B3GaP4 [P3m1, #156]
functional: r2SCAN+D4
calculated band gap: 0.0 eV

scheelite-type calcium molybdenum oxide, -0.5% (110) biaxial strain
functional: DFT (PBEsol)
volume: 13 Å³ per atom
measured: unstrained CaMoO4 (I41/a): volume = 12.98 Å³/atom (diffraction)